Relaxed structures from a DFT study of Li on Al's site in AlP (F-43m)

They can include metastable forms and reference structures, such as a clean host or a free molecule. Learned potentials proposed many of the starting structures, and made any amorphous part.

A periodic cell (Al26LiP27, charge +1, net moment 1 μB), relaxed in HSE06 with forces of up to 0.13 eV/Å left:
54
Lattice="-8.2175 0 8.2175 0 8.2175 8.2175 -8.2175 8.2175 0" pbc="T T T"
Al -2.761 0.019 2.77
Al -5.419 2.747 2.758
Al -8.189 5.414 2.782
Al -0.227 3.115 3.092
P -4.037 4.123 4.119
P -6.826 6.821 4.086
P -9.512 9.57 4.122
Al -10.936 5.478 5.48
Al -5.453 5.461 5.477
Al -8.13 8.197 5.499
Al -13.587 8.3 5.49
Al -10.84 11.037 5.494
Al -5.486 10.96 5.488
P -6.846 4.075 6.814
P -9.527 6.83 6.829
P -4.116 6.86 6.844
P -12.153 9.619 6.81
P -6.828 9.608 6.876
P -9.531 12.42 6.926
Li -0.767 7.93 7.97
Al -5.57 2.519 8.079
Al -8.143 5.483 8.203
Al -10.854 8.209 8.213
Al -5.46 8.223 8.233
Al -2.891 5.379 8.252
Al -13.587 5.49 8.3
Al -8.179 10.983 8.258
P -15.13 8.835 8.841
P -9.544 4.117 9.553
P -12.16 6.815 9.611
P -6.841 6.874 9.603
P -9.558 9.614 9.607
P -4.076 9.601 9.584
P -12.528 12.178 9.563
P -6.789 12.341 9.613
P -9.793 14.824 9.797
Al -13.78 8.092 10.736
Al -11.038 10.922 10.919
Al -10.852 5.492 11.021
Al -5.493 5.491 10.958
Al -8.184 8.257 10.984
P -12.538 9.576 12.16
P -6.796 9.612 12.344
P -9.658 12.289 12.29
P -12.332 15.06 12.346
P -9.559 6.937 12.398
P -15.063 12.538 12.533
Al -11.106 8.299 13.593
Al -8.233 10.957 13.657
Al -8.203 5.763 13.948
P -9.764 9.71 14.868
P -12.342 12.364 15.057
P -14.827 15.41 15.415
Al -10.966 10.965 16.397

A periodic cell (Al26LiP27), relaxed in HSE06 with forces of up to 0.16 eV/Å left:
54
Lattice="-8.2175 0 8.2175 0 8.2175 8.2175 -8.2175 8.2175 0" pbc="T T T"
Al -2.722 0.077 2.722
Al -5.476 2.744 2.743
Al -8.198 5.467 2.776
P -4.11 4.118 4.106
P -6.834 6.861 4.112
P -9.563 9.617 4.105
Al -5.497 0.073 5.495
Al -2.744 2.747 5.474
Al -10.942 5.493 5.495
Al -5.486 5.48 5.485
Al -8.21 8.225 5.473
P -4.113 6.861 6.833
P -6.842 9.603 6.841
P -9.588 12.325 6.844
P -6.854 4.104 6.851
P -9.578 6.869 6.856
P -12.33 9.614 6.871
Al -13.662 5.471 8.238
Al -8.218 5.474 8.219
Al -2.773 5.47 8.194
Al -10.962 8.224 8.225
Al -5.472 8.226 8.209
Al -8.218 10.957 8.218
Li -8.204 16.392 8.221
Al -13.746 10.946 8.266
P -9.584 4.102 9.583
P -12.323 6.862 9.602
P -6.856 6.869 9.577
P -15.087 9.549 9.571
P -9.594 9.601 9.593
P -4.106 9.616 9.563
P -12.343 12.321 9.598
P -6.846 12.325 9.588
P -9.688 14.935 9.688
Al -10.949 5.481 10.949
Al -5.491 5.496 10.943
Al -13.718 8.27 10.936
Al -16.381 10.949 10.91
Al -8.226 8.224 10.962
Al -10.97 10.961 10.975
P -9.603 6.862 12.323
P -12.324 9.57 12.327
P -6.874 9.614 12.329
P -15.052 12.321 12.311
P -9.594 12.321 12.345
P -12.325 15.07 12.327
Al -8.236 5.469 13.657
Al -10.931 8.271 13.722
Al -8.271 10.941 13.748
Al -13.675 10.96 13.683
P -14.97 14.936 14.965
P -9.56 9.54 15.09
P -12.307 12.322 15.061
Al -10.903 10.94 16.384

A periodic cell (Al26LiP27), relaxed in HSE06:
54
Lattice="-8.2175 0 8.2175 0 8.2175 8.2175 -8.2175 8.2175 0" pbc="T T T"
Al -5.427 5.46 0.046
Al -5.478 2.747 2.741
Al -2.759 0.069 2.76
Al -8.176 5.457 2.793
P -4.109 4.119 4.107
P -6.832 6.869 4.117
P -9.573 9.618 4.109
Al -0.045 5.462 5.425
Al -5.458 0.07 5.458
Al -2.741 2.749 5.477
Al -10.947 5.487 5.49
Al -5.484 5.477 5.484
Al -8.218 8.224 5.477
P -6.85 4.109 6.847
P -4.118 6.871 6.829
P -6.847 9.6 6.846
P -9.586 12.334 6.846
P -9.579 6.861 6.855
P -12.326 9.617 6.862
Al -8.218 5.468 8.219
Al -2.787 5.463 8.169
Al -10.958 8.222 8.217
Al -5.475 8.225 8.217
Al -13.737 10.941 8.248
Al -8.218 10.957 8.219
Li -8.208 16.389 8.217
P -9.589 4.106 9.587
P -12.318 6.87 9.606
P -6.853 6.862 9.578
P -15.07 9.564 9.585
P -9.591 9.598 9.59
P -4.109 9.617 9.573
P -12.336 12.33 9.594
P -6.848 12.335 9.587
P -9.73 14.92 9.733
Al -5.488 5.492 10.948
Al -13.705 8.264 10.949
Al -16.403 10.941 10.917
Al -10.949 5.479 10.951
Al -8.216 8.222 10.957
Al -10.96 10.963 10.966
P -9.606 6.874 12.318
P -12.324 9.596 12.326
P -6.864 9.616 12.326
P -15.058 12.327 12.316
P -9.589 12.327 12.342
P -12.326 15.068 12.327
Al -10.944 8.27 13.71
Al -8.254 10.935 13.74
Al -13.686 10.96 13.691
P -14.92 14.919 14.919
P -9.574 9.556 15.076
P -12.314 12.326 15.064
Al -10.912 10.933 16.399

A periodic cell (Al26LiP27, net moment 2 μB), relaxed in DD-RSH-CAM with forces of up to 0.10 eV/Å left:
54
Lattice="-8.2175 0 8.2175 0 8.2175 8.2175 -8.2175 8.2175 0" pbc="T T T"
Al -5.44 5.459 0.029
Al -2.757 0.049 2.749
Al -5.477 2.746 2.739
Al -8.193 5.46 2.78
P -4.112 4.124 4.107
P -6.838 6.866 4.111
P -9.583 9.603 4.113
Al -0.035 5.471 5.444
Al -5.468 0.05 5.459
Al -2.743 2.75 5.473
Al -10.951 5.476 5.484
Al -5.484 5.485 5.484
Al -8.217 8.22 5.48
P -6.855 4.112 6.84
P -9.588 6.856 6.849
P -4.112 6.873 6.83
P -6.848 9.597 6.847
P -9.589 12.333 6.846
P -12.322 9.604 6.851
Al -5.503 2.732 8.214
Al -8.218 5.475 8.215
Al -2.772 5.474 8.18
Al -10.956 8.221 8.219
Al -5.478 8.22 8.217
Al -8.216 10.961 8.218
Li -8.205 16.375 8.225
P -9.592 4.114 9.58
P -12.323 6.865 9.598
P -6.853 6.856 9.584
P -15.033 9.612 9.622
P -9.587 9.598 9.586
P -4.113 9.608 9.574
P -12.333 12.325 9.59
P -6.848 12.335 9.589
P -9.697 14.95 9.704
Al -8.219 2.733 10.933
Al -5.487 5.482 10.948
Al -10.952 5.483 10.953
Al -13.691 8.25 10.961
Al -8.218 8.222 10.958
Al -10.958 10.958 10.964
P -9.603 6.87 12.322
P -12.322 9.597 12.333
P -6.86 9.611 12.322
P -15.064 12.325 12.318
P -9.588 12.32 12.34
P -12.327 15.063 12.325
Al -10.934 8.271 13.716
Al -8.25 10.931 13.731
Al -13.69 10.96 13.695
P -14.946 14.948 14.952
P -9.574 9.573 15.078
P -12.312 12.32 15.066
Al -10.92 10.931 16.407

A periodic cell (Al26LiP27, charge -1, net moment 1 μB), relaxed in DD-RSH-CAM:
54
Lattice="-8.2175 0 8.2175 0 8.2175 8.2175 -8.2175 8.2175 0" pbc="T T T"
Al -2.723 0.03 2.723
Al -5.477 2.737 2.741
Al -8.22 5.472 2.757
P -4.111 4.121 4.108
P -6.838 6.862 4.1
P -9.573 9.611 4.097
Al -5.495 0.028 5.495
Al -2.742 2.737 5.475
Al -10.951 5.474 5.484
Al -5.487 5.487 5.486
Al -8.216 8.22 5.468
P -6.847 4.103 6.847
P -4.103 6.862 6.837
P -6.845 9.595 6.844
P -9.592 12.329 6.843
P -9.584 6.859 6.853
P -12.338 9.611 6.862
Al -13.68 5.472 8.215
Al -8.216 5.465 8.217
Al -2.755 5.474 8.216
Al -10.968 8.221 8.22
Al -5.468 8.22 8.217
Al -8.216 10.962 8.217
Li -8.21 16.411 8.225
Al -13.736 10.941 8.271
P -9.587 4.105 9.588
P -12.334 6.86 9.596
P -6.852 6.858 9.585
P -15.08 9.575 9.573
P -9.589 9.596 9.589
P -4.099 9.61 9.572
P -12.331 12.326 9.586
P -6.844 12.332 9.592
P -9.646 14.982 9.644
Al -10.949 5.486 10.949
Al -13.721 8.276 10.93
Al -16.382 10.942 10.916
Al -5.481 5.475 10.952
Al -8.219 8.221 10.968
Al -10.967 10.959 10.972
P -9.596 6.86 12.332
P -12.326 9.576 12.329
P -6.862 9.61 12.337
P -15.067 12.326 12.319
P -9.584 12.324 12.337
P -12.325 15.071 12.326
Al -8.215 5.473 13.68
Al -10.926 8.275 13.724
Al -8.271 10.936 13.74
Al -13.682 10.962 13.685
P -15.01 14.984 15.008
P -9.568 9.568 15.085
P -12.315 12.325 15.07
Al -10.912 10.937 16.384

A periodic cell (Al26LiP27, charge -2), relaxed in DD-RSH-CAM:
54
Lattice="-8.2175 0 8.2175 0 8.2175 8.2175 -8.2175 8.2175 0" pbc="T T T"
P -4.109 4.12 4.107
P -6.851 6.855 4.091
P -9.593 9.597 4.093
Al -5.486 5.494 5.483
Al -8.22 8.22 5.461
Al -10.949 10.959 5.485
P -6.844 4.104 6.844
P -9.588 6.849 6.846
P -4.094 6.853 6.848
P -12.339 9.598 6.843
P -6.847 9.592 6.847
P -9.587 12.352 6.848
Al -8.217 5.462 8.219
Al -10.972 8.219 8.215
Al -5.461 8.22 8.221
Al -8.218 10.974 8.218
Li -8.208 16.387 8.226
Al -13.726 10.93 8.264
Al -10.937 13.721 8.271
P -9.592 4.102 9.591
P -6.845 6.849 9.589
P -12.343 6.855 9.586
P -15.08 9.59 9.571
P -9.588 9.591 9.589
P -4.096 9.598 9.593
P -12.329 12.321 9.576
P -6.849 12.353 9.585
P -9.602 15.068 9.598
Al -13.731 8.275 10.922
Al -16.387 10.93 10.926
Al -5.487 10.959 10.949
Al -8.272 13.722 10.935
Al -10.939 16.388 10.938
Al -10.95 5.494 10.95
Al -8.214 8.219 10.974
Al -10.968 10.961 10.973
Al -13.687 13.678 10.965
P -9.587 6.855 12.343
P -12.324 9.566 12.328
P -6.843 9.596 12.34
P -15.076 12.321 12.324
P -9.571 12.32 12.332
P -12.326 15.071 12.328
Al -10.919 8.273 13.735
Al -8.264 10.925 13.732
Al -13.68 10.96 13.684
Al -16.382 13.721 13.716
Al -10.963 13.676 13.689
Al -13.714 16.389 13.715
P -9.566 9.581 15.087
P -12.321 12.32 15.08
P -15.054 15.067 15.051
Al -10.923 10.925 16.388
Al -13.716 13.722 16.38

A periodic cell (Al26LiP27, charge -1, net moment 1 μB), relaxed in DD-RSH-CAM:
54
Lattice="-8.2175 0 8.2175 0 8.2175 8.2175 -8.2175 8.2175 0" pbc="T T T"
Al -5.451 5.455 0.032
Li -8.242 8.22 0.039
Al -5.471 2.744 2.736
P -4.114 4.124 4.114
P -6.849 6.858 4.098
P -9.584 9.592 4.104
Al -5.478 0.059 5.478
Al -2.737 2.743 5.472
Al -10.964 5.479 5.488
Al -5.487 5.497 5.487
Al -0.03 5.459 5.455
Al -8.216 8.216 5.471
P -6.845 4.112 6.846
P -4.1 6.857 6.849
P -6.852 9.595 6.85
P -9.591 6.858 6.852
P -12.326 9.617 6.862
P -9.601 12.333 6.856
Al -8.213 5.475 8.214
Al -10.963 8.223 8.22
Al -5.474 8.215 8.216
Al -8.219 10.963 8.22
Al -13.724 10.954 8.266
Al -10.965 13.704 8.253
P -9.582 4.114 9.585
P -12.329 6.866 9.6
P -6.852 6.857 9.592
P -15.058 9.586 9.571
P -9.593 9.599 9.594
P -4.106 9.59 9.583
P -12.342 12.334 9.596
P -6.859 12.334 9.602
P -9.605 15.018 9.601
Al -13.722 8.274 10.942
Al -16.403 10.922 10.915
Al -10.926 16.426 10.927
Al -10.954 5.48 10.952
Al -5.487 5.48 10.967
Al -8.219 8.222 10.965
Al -10.97 10.969 10.974
Al -8.257 13.706 10.966
P -9.601 6.863 12.327
P -12.329 9.589 12.335
P -6.861 9.618 12.325
P -15.079 12.317 12.316
P -9.593 12.331 12.346
P -12.331 15.084 12.333
Al -10.938 8.27 13.726
Al -8.265 10.949 13.731
Al -13.693 10.961 13.695
P -14.958 14.948 14.961
P -9.568 9.579 15.066
P -12.312 12.314 15.08
Al -10.911 10.92 16.407

A periodic cell (Al26LiP27, charge +2), relaxed in DD-RSH-CAM:
54
Lattice="-8.2175 0 8.2175 0 8.2175 8.2175 -8.2175 8.2175 0" pbc="T T T"
Al -5.625 8.088 2.506
Al -5.345 2.725 2.747
Al -8.1 5.367 2.828
Al -10.944 8.204 2.802
Al -0.242 3.116 3.095
P -4.006 4.119 4.124
P -6.8 6.805 4.135
P -9.498 9.559 4.135
Al -8.084 2.786 5.4
Al -10.963 5.508 5.512
Al -5.374 5.476 5.498
Al -8.123 8.196 5.52
Al -13.598 8.282 5.507
Al -10.837 11.017 5.507
Al -5.51 10.971 5.483
P -6.8 4.12 6.831
P -9.531 6.838 6.838
P -12.172 9.609 6.82
P -4.04 6.886 6.88
P -6.812 9.604 6.886
P -9.525 12.399 6.934
Li -0.907 7.91 7.878
Al -5.594 2.506 8.082
Al -10.965 2.814 8.185
Al -8.137 5.508 8.207
Al -10.868 8.211 8.218
Al -5.434 8.231 8.238
Al -13.624 5.499 8.307
Al -8.172 10.968 8.264
Al -11.083 13.558 8.281
P -15.219 8.822 8.805
P -9.538 4.148 9.554
P -12.199 6.835 9.606
P -6.824 6.887 9.598
P -9.561 9.61 9.606
P -3.998 9.572 9.567
P -12.553 12.168 9.567
P -6.761 12.294 9.63
P -9.764 14.716 9.901
Al -11.069 10.891 10.893
Al -10.868 5.514 11.011
Al -5.504 5.492 10.962
Al -8.18 8.26 10.972
P -12.587 9.581 12.14
P -6.75 9.596 12.31
P -9.732 12.259 12.324
P -9.558 6.947 12.386
P -12.348 15.056 12.353
P -15.078 12.544 12.528
Al -11.119 8.308 13.533
Al -8.228 5.744 13.937
P -9.809 9.894 14.71
P -12.379 12.385 15.057
P -14.886 15.401 15.409

A periodic cell (Al26LiP27, charge +1, net moment 1 μB), relaxed in DD-RSH-CAM with forces of up to 0.13 eV/Å left:
54
Lattice="-8.2175 0 8.2175 0 8.2175 8.2175 -8.2175 8.2175 0" pbc="T T T"
Al -2.76 0.019 2.769
Al -5.419 2.747 2.758
Al -8.19 5.414 2.782
Al -0.225 3.114 3.09
P -4.037 4.123 4.119
P -6.826 6.821 4.086
P -9.512 9.569 4.122
Al -10.936 5.478 5.48
Al -5.453 5.461 5.476
Al -8.13 8.196 5.499
Al -13.586 8.3 5.49
Al -10.84 11.037 5.494
Al -5.486 10.96 5.488
P -6.846 4.076 6.815
P -9.527 6.83 6.829
P -4.117 6.86 6.844
P -12.153 9.619 6.811
P -6.828 9.608 6.877
P -9.531 12.42 6.926
Li -0.767 7.928 7.968
Al -5.57 2.519 8.08
Al -8.143 5.483 8.204
Al -10.854 8.209 8.213
Al -5.46 8.222 8.233
Al -2.891 5.379 8.252
Al -13.587 5.489 8.301
Al -8.178 10.983 8.258
P -15.135 8.836 8.839
P -9.545 4.117 9.552
P -12.161 6.817 9.612
P -6.841 6.874 9.603
P -9.557 9.615 9.607
P -4.077 9.601 9.585
P -12.528 12.178 9.564
P -6.789 12.342 9.614
P -9.793 14.824 9.795
Al -13.782 8.094 10.736
Al -11.038 10.921 10.92
Al -10.852 5.492 11.021
Al -5.493 5.491 10.959
Al -8.184 8.257 10.984
P -12.539 9.576 12.16
P -6.795 9.612 12.344
P -9.658 12.288 12.291
P -12.331 15.06 12.346
P -9.558 6.937 12.397
P -15.061 12.538 12.534
Al -11.106 8.297 13.592
Al -8.232 10.957 13.657
Al -8.204 5.763 13.949
P -9.764 9.709 14.867
P -12.341 12.365 15.057
P -14.825 15.41 15.414
Al -10.966 10.964 16.398

A periodic cell (Al26LiP27), relaxed in DD-RSH-CAM with forces of up to 0.16 eV/Å left:
54
Lattice="-8.2175 0 8.2175 0 8.2175 8.2175 -8.2175 8.2175 0" pbc="T T T"
Al -2.723 0.078 2.723
Al -5.476 2.744 2.743
Al -8.198 5.467 2.777
P -4.11 4.118 4.106
P -6.834 6.861 4.112
P -9.562 9.617 4.105
Al -5.496 0.075 5.495
Al -2.744 2.747 5.474
Al -10.942 5.493 5.494
Al -5.486 5.48 5.485
Al -8.21 8.225 5.473
P -4.113 6.862 6.832
P -6.842 9.603 6.841
P -9.588 12.325 6.844
P -6.854 4.104 6.851
P -9.577 6.869 6.857
P -12.33 9.615 6.872
Al -13.662 5.471 8.238
Al -8.218 5.473 8.219
Al -2.774 5.469 8.194
Al -10.962 8.224 8.225
Al -5.472 8.226 8.209
Al -8.218 10.957 8.218
Li -8.204 16.388 8.221
Al -13.746 10.946 8.266
P -9.584 4.102 9.583
P -12.324 6.862 9.603
P -6.856 6.87 9.577
P -15.089 9.546 9.568
P -9.594 9.601 9.593
P -4.106 9.617 9.562
P -12.343 12.321 9.598
P -6.846 12.325 9.588
P -9.689 14.935 9.689
Al -10.948 5.481 10.949
Al -5.491 5.497 10.944
Al -13.719 8.271 10.936
Al -16.38 10.949 10.91
Al -8.226 8.223 10.962
Al -10.97 10.961 10.975
P -9.603 6.863 12.324
P -12.324 9.569 12.327
P -6.874 9.615 12.329
P -15.052 12.321 12.311
P -9.594 12.321 12.345
P -12.325 15.071 12.327
Al -8.236 5.469 13.657
Al -10.931 8.272 13.722
Al -8.272 10.941 13.748
Al -13.675 10.96 13.683
P -14.969 14.936 14.964
P -9.558 9.538 15.093
P -12.307 12.322 15.061
Al -10.903 10.94 16.383

A periodic cell (Al26LiP27), relaxed in DD-RSH-CAM:
54
Lattice="-8.2175 0 8.2175 0 8.2175 8.2175 -8.2175 8.2175 0" pbc="T T T"
Al -5.427 5.46 0.045
Al -5.478 2.747 2.741
Al -2.759 0.07 2.76
Al -8.176 5.457 2.792
P -4.109 4.119 4.107
P -6.832 6.87 4.117
P -9.573 9.618 4.109
Al -0.045 5.462 5.426
Al -5.458 0.07 5.458
Al -2.741 2.749 5.477
Al -10.947 5.487 5.49
Al -5.485 5.477 5.484
Al -8.218 8.224 5.477
P -6.85 4.109 6.848
P -4.119 6.871 6.829
P -6.847 9.601 6.846
P -9.586 12.335 6.846
P -9.58 6.861 6.855
P -12.326 9.617 6.863
Al -8.218 5.468 8.219
Al -2.787 5.463 8.169
Al -10.958 8.222 8.217
Al -5.475 8.225 8.217
Al -13.737 10.941 8.248
Al -8.218 10.957 8.219
Li -8.208 16.386 8.217
P -9.589 4.106 9.586
P -12.318 6.871 9.606
P -6.853 6.863 9.578
P -15.071 9.562 9.583
P -9.591 9.599 9.59
P -4.109 9.618 9.573
P -12.337 12.33 9.593
P -6.848 12.335 9.587
P -9.73 14.921 9.733
Al -5.488 5.492 10.948
Al -13.706 8.264 10.949
Al -16.403 10.941 10.917
Al -10.949 5.479 10.951
Al -8.216 8.222 10.957
Al -10.96 10.963 10.966
P -9.606 6.874 12.318
P -12.324 9.595 12.326
P -6.864 9.616 12.326
P -15.058 12.327 12.316
P -9.589 12.327 12.342
P -12.326 15.068 12.327
Al -10.944 8.27 13.711
Al -8.254 10.935 13.741
Al -13.686 10.96 13.691
P -14.92 14.919 14.919
P -9.571 9.553 15.078
P -12.313 12.326 15.064
Al -10.911 10.933 16.399

A periodic cell (Al26LiP27, charge +1, net moment 3 μB), relaxed in HSE06:
54
Lattice="-8.2175 0 8.2175 0 8.2175 8.2175 -8.2175 8.2175 0" pbc="T T T"
Al -5.468 5.458 0.02
Al -2.769 2.76 0.058
Al -2.744 0.023 2.747
Al -5.475 2.741 2.743
Al -8.199 5.458 2.75
Al -2.745 5.476 2.746
Al -0.049 2.757 2.77
Al -5.444 8.18 2.775
P -4.107 4.106 4.111
P -6.853 6.845 4.116
P -9.593 9.581 4.122
Al -8.162 2.76 5.448
Al -2.772 8.177 5.445
Al -5.471 0.024 5.474
Al -2.739 2.738 5.478
Al -10.946 5.477 5.489
Al -5.472 5.477 5.473
Al -0.023 5.461 5.474
Al -8.216 8.214 5.487
Al -5.486 10.939 5.487
P -6.846 4.124 6.847
P -12.313 9.581 6.843
P -9.588 12.315 6.848
P -9.585 6.849 6.852
P -4.115 6.846 6.851
P -6.851 9.582 6.854
Li -8.187 0.072 8.246
Al -5.45 2.756 8.167
Al -8.216 5.485 8.22
Al -2.745 5.462 8.194
Al -10.949 8.214 8.22
Al -5.483 8.211 8.217
Al -8.217 10.949 8.218
P -9.587 4.124 9.591
P -12.319 6.844 9.584
P -6.849 6.849 9.588
P -9.582 9.582 9.585
P -4.121 9.58 9.594
P -12.328 12.321 9.598
P -6.847 12.317 9.589
P -14.923 9.722 9.731
P -9.654 14.988 9.655
Al -5.487 5.477 10.949
Al -8.219 8.212 10.953
Al -10.948 10.939 10.951
P -9.584 6.845 12.321
P -12.325 9.597 12.329
P -6.841 9.58 12.315
P -15.056 12.322 12.327
P -9.599 12.319 12.331
P -12.326 15.052 12.327
P -9.733 9.73 14.92
P -14.998 14.988 14.999
P -12.321 12.319 15.054

A periodic cell (Al26LiP27, charge +1, net moment 3 μB), relaxed in DD-RSH-CAM:
54
Lattice="-8.2175 0 8.2175 0 8.2175 8.2175 -8.2175 8.2175 0" pbc="T T T"
Al -5.467 5.458 0.021
Al -2.767 2.759 0.058
Al -2.744 0.024 2.747
Al -5.475 2.74 2.743
Al -2.745 5.476 2.746
Al -0.049 2.757 2.769
Al -8.199 5.458 2.751
Al -5.444 8.181 2.774
P -4.108 4.107 4.111
P -6.852 6.846 4.116
P -9.593 9.581 4.122
Al -8.163 2.759 5.449
Al -2.772 8.178 5.446
Al -5.471 0.024 5.474
Al -2.74 2.738 5.478
Al -10.946 5.477 5.489
Al -5.472 5.477 5.473
Al -0.024 5.461 5.473
Al -8.216 8.214 5.487
Al -5.485 10.94 5.487
P -6.846 4.124 6.847
P -12.313 9.582 6.843
P -9.588 12.316 6.848
P -9.585 6.849 6.851
P -4.115 6.847 6.851
P -6.851 9.583 6.854
Li -8.186 0.068 8.248
Al -5.451 2.756 8.167
Al -8.216 5.485 8.219
Al -2.746 5.462 8.193
Al -10.949 8.214 8.22
Al -5.484 8.211 8.217
Al -8.218 10.949 8.218
P -9.587 4.124 9.591
P -12.319 6.845 9.584
P -6.849 6.849 9.587
P -9.582 9.583 9.585
P -4.121 9.581 9.594
P -12.328 12.322 9.598
P -6.847 12.317 9.588
P -14.925 9.72 9.729
P -9.655 14.988 9.656
Al -5.487 5.477 10.949
Al -8.219 8.212 10.953
Al -10.948 10.939 10.951
P -9.584 6.845 12.321
P -12.324 9.597 12.329
P -6.842 9.581 12.314
P -15.056 12.322 12.327
P -9.598 12.319 12.331
P -12.326 15.052 12.327
P -9.731 9.728 14.923
P -14.997 14.987 14.998
P -12.321 12.319 15.054
